Simulation summary

| compound | space group | system | expt. | method | remark | result |
|---|---|---|---|---|---|---|
| Mn2CoSn | F-43m | -2% biaxial strain in the (111) plane | unstrained Mn2CoSn (F-43m): saturation moment per atom 0.745 μB (polycrystal, 5 K, SQUID) | AM05 | doubtful: the run may have ended in a false, metastable or unconverged electronic or spin state | net moment 1.89 μB per atom |
| LaCeIr2Ga6 | Amm2 | - | - | MACE-MPA-0 (machine-learned potential) | - | volume 19.9 Å³ per atom |
| Ge9C5 | No. 160 | - | - | PET-OMAD-S (machine-learned potential) | - | volume 14.5 Å³ per atom |
| WNb3Ta2C6 | No. 156 | - | - | SCAN | doubtful: it includes the strain energy of another functional's geometry | energy of formation -0.47 eV per atom |
| ordered LaNiAs0.5Sb0.5 | No. 38 | - | - | vdW-DF2 | - | volume 24.3 Å³ per atom |
| ordered BeHg0.5Zn0.5S2 | No. 8 | - | - | HSE06 | - | theoretical smallest direct gap 2.826 eV |
| Al2Co2Si | No. 164 | - | - | PBEsol | - | bulk modulus 172 GPa |
| ordered PtI0.5Br1.5 | No. 1 | under biaxial strain of -3% in the (001) plane | - | r2SCAN | - | theoretical band gap 1.45 eV |
| PdPtMgSi | No. 47 | - | - | SCAN | - | density of states within about 0.2 eV of the Fermi level 0.383 states/eV per atom; mean Fermi velocity 7.241 10⁵ m/s |
| Ag2Ga2S3Te | C2 | +3% biaxial strain in the (001) plane | - | PBEsol | - | lowest optical phonon at the zone centre (negative if imaginary) 34.32 cm⁻¹ |
| Hf4AlP | I422 | - | - | r2SCAN+D3(BJ) | - | density of states within about 0.2 eV of the Fermi level 0.333 states/eV per atom |
| HfNH | F-43m | - | - | SevenNet-0 (machine-learned potential) | without LO-TO splitting | top optical phonon 1008 cm⁻¹ |
| AuPdCaP2 | No. 119 | - | - | SG4 | - | volume 17.2 Å³ per atom |
| ordered GaI0.5Cl0.5Br2 | No. 1 | - | - | r2SCAN+D3(BJ) | without LO-TO splitting | top optical phonon 263 cm⁻¹ |
| PdSr2 | No. 139 | - | - | PBEsol | - | shear modulus (Hill average) 12.77 GPa; Young's modulus (Hill average) 32.66 GPa; elastic constant C11 59.51 GPa; elastic constant C12 9.92 GPa; elastic constant C13 12.20 GPa; elastic constant C33 37.73 GPa |
| sulfur(IV) oxide | No. 19 | applied [001]–[010] shear of +4.5% | unstrained SO2 (Aea2): highest zone-centre phonon 1322 cm⁻¹ (infrared absorption) | HSE06+D3 | without LO-TO splitting | top optical phonon 1364 cm⁻¹ |
| Al2CuAg | No. 67 | - | - | PET-MAD-S 1.6 (machine-learned potential) | - | shear modulus (Hill average) 31.86 GPa; Young's modulus (Hill average) 86.37 GPa; Poisson's ratio (Hill average) 0.355; longitudinal speed of sound in a polycrystal 4.749 km/s; transverse speed of sound in a polycrystal 2.249 km/s; elastic Debye temperature 306.5 K |
| ordered Ge0.5Si2.5N4 | No. 216 | - | - | r2SCAN+D3(BJ)-ATM | - | volume 8.4 Å³ per atom |
| NbTi2Si3 | No. 187 | keeping the Ti2NbAl3 lattice | - | PBEsol | - | mean distance to the nearest neighbour 2.840 Å; mean distance from the Si site to its 12 nearest neighbours 2.857 Å |
| Cu6BSn2 | Fm-3m | - | - | BLYP | - | volume 15.1 Å³ per atom |
| ordered PtS1.5Te0.5 | No. 156 | - | - | rev-vdW-DF2 | without LO-TO splitting | top optical phonon 328 cm⁻¹ |
| Mg2BaAs2 | No. 164 | keeping the BaMg2P2 lattice | - | r2SCAN | - | mean distance to the nearest neighbour 2.765 Å; mean distance from the As site to its 4 nearest neighbours 2.645 Å |
| Cu3LiO2 | No. 3 | - | - | r2SCAN | doubtful | hole mass (harmonic mean over directions) 0.658 m_e |
| ordered Sc0.5In0.5N | No. 129 | (001) in-plane biaxial strain of +1.5%, no out-of-plane cell relaxation | - | SevenNet-0 (machine-learned potential) | - | energy relative to the unstrained cell 6.856 meV/atom; mean in-plane stress, positive in tension 5.725 GPa |
| CoNi5 | P2/m | - | - | PBEsol | - | volume 10.4 Å³ per atom |
| NbSrO3 | No. 140 | - | NbSrO3 (Pnma): volume 13.07 Å³/atom (diffraction) | HSE06 | - | volume 13.0 Å³ per atom |
| MgAg2SiSSe3 | Cm | - | - | PBEsol | without LO-TO splitting | top optical phonon 462 cm⁻¹ |
| PtTa2 | No. 139 | - | - | AM05 | - | volume 16.5 Å³ per atom |
| ScZr2Al6 | P6/mmm | - | - | SCAN+rVV10 | - | density of states within about 0.2 eV of the Fermi level 0.352 states/eV per atom |
| rock-salt barium monoxide | - | under biaxial strain of +1% in the (110) plane | - | LDA | - | energy relative to the unstrained cell 1.879 meV/atom; mean in-plane stress, positive in tension 1.473 GPa |
| CePdSb | P63/mmc | - | - | r2SCAN | - | theoretical band gap 0.00 eV |
| rock-salt cadmium(II) oxide | - | -2.4% uniaxial strain parallel to [001] | unstrained CdO (Fm-3m): volume 12.95 Å³/atom (diffraction) | r2SCAN-L | - | volume 13.2 Å³ per atom |